Simulation summary

Nb1 S6 W2 in Cm, free-standing 2D crystal, 1 monolayer by PBE+D3(BJ) -> formation energy -0.93 eV per atom
WO₂ (tungsten(IV) oxide) in R3m, free-standing 2D crystal, 1 monolayer by GGA-PBE (remark: doubtful: it includes the strain energy of another functional's geometry) -> formation energy -1.95 eV per atom
Al2 As3 Ga1 in P3m1 by DFT-LDA (remark: doubtful: it includes the strain energy of another functional's geometry) -> formation energy -0.41 eV per atom
TiVSi4 in Amm2 by AM05 (remark: doubtful: it includes the strain energy of another functional's geometry) -> formation energy -0.57 eV per atom
Ag1 Au1 in P4/mmm by GGA-PBEsol -> formation energy -0.06 eV per atom [measured: Ag0.5Au0.5 (alloy, Fm-3m): formation enthalpy = -0.95 kcal/mol (solid solution)]
Ag1 Br6 In1 Rb2 in Fm-3m by GGA-PBE -> formation energy -1.25 eV per atom
Al1 Ga2 In2 P5 in R3m by SevenNet-l3i5 (machine-learned potential) -> formation energy -0.36 eV per atom
Ba2 O8 Pt3 in R-3m by GGA-PBE (remark: doubtful: it includes the strain energy of another functional's geometry) -> formation energy -1.22 eV per atom
CeO₂ (cerium(IV) oxide) in I4₁/amd by revTPSS (remark: doubtful: it includes the strain energy of another functional's geometry) -> formation energy -3.27 eV per atom [measured: CeO2 (cubic, Fm-3m): formation enthalpy = -1090.4 kJ/mol (298 K)]
Ga1 In1 N3 Y1 in Cm by MACE-MPA-0+D3(BJ) (machine-learned potential) -> formation energy -0.72 eV per atom
Al2 As1 K4 Na2 P3 in Cm by GGA-PBE -> formation energy -0.57 eV per atom
Ge1 Si5 in Imm2 by GGA-PBE -> formation energy 0.01 eV per atom
GaAl2As2Sb in P3m1 by PET-OMat-S+D3(BJ) (machine-learned potential) -> formation energy -0.23 eV per atom
S1 Se2 Ta2 Te1 in P3m1 by r²SCAN (remark: doubtful: it includes the strain energy of another functional's geometry) -> formation energy -0.81 eV per atom
C2 Nb1 Ta1 in P-6m2 by PET-OMat-S (machine-learned potential) -> formation energy -0.41 eV per atom
C2 N3 Nb1 Ti4 in R3m by r²SCAN -> formation energy -1.50 eV per atom
C1 In1 Nb1 Sc1 in P6₃mc by GGA-PBEsol (remark: doubtful: it includes the strain energy of another functional's geometry) -> formation energy -0.63 eV per atom
MgZn5O6 in C2 by GGA-PBE -> formation energy -1.59 eV per atom
TaNbN2 in P3m1 by GGA-PBEsol -> formation energy -1.32 eV per atom
PtCoGeSi in P4mm by DFT-LDA (remark: doubtful: it includes the strain energy of another functional's geometry) -> formation energy -0.38 eV per atom
C1 Hf2 N2 Zr1 in Pm by GGA-PBEsol -> formation energy -1.70 eV per atom
C5 Hf2 Ti2 W1 in R3m by GGA-PBEsol -> formation energy -0.77 eV per atom
Ga1 N3 Sc2 in P-3m1 by GGA-PBEsol (remark: doubtful: it includes the strain energy of another functional's geometry) -> formation energy -1.43 eV per atom
Fe2 S1 Se1 in P2₁/m by DFT-LDA (remark: doubtful: it includes the strain energy of another functional's geometry) -> formation energy -0.54 eV per atom
C1 N3 Zr4 in C2/m by GGA-PBEsol -> formation energy -1.74 eV per atom
rock-salt TiN in Fm-3m by PET-OMat-S (machine-learned potential) -> formation energy -1.78 eV per atom [measured: formation enthalpy = -336.6 kJ/mol (face-centred cubic, 298 K)]
YTaO₄ (yttrium orthotantalate) in P2₁ by DFT-LDA (remark: doubtful: it includes the strain energy of another functional's geometry) -> formation energy -3.60 eV per atom [measured: YTaO4 (M' monoclinic, P2/c): formation enthalpy = -2067 kJ/mol (powder, 298 K, oxide melt solution calorimetry with literature oxide enthalpies)]
ilmenite-type sodium metabismuthate by SevenNet-0 (machine-learned potential) -> formation energy -1.21 eV per atom
Nb1 S3 Se3 W2 in Cm, free-standing 2D crystal, 1 monolayer by r²SCAN+D3(BJ)-ATM (remark: doubtful: it includes the strain energy of another functional's geometry) -> formation energy -0.84 eV per atom
In3GaP4 in Amm2 by GGA-PBEsol -> formation energy -0.23 eV per atom
orthorhombic germanium(II) sulfide in Pnma by rev-vdW-DF2 -> formation energy -0.37 eV per atom [measured: formation enthalpy = -69 kJ/mol (298 K)]
Br4 Cd2 F2 Zn1 in I4/mmm by PET-MAD-S 1.6 (machine-learned potential) -> formation energy -1.42 eV per atom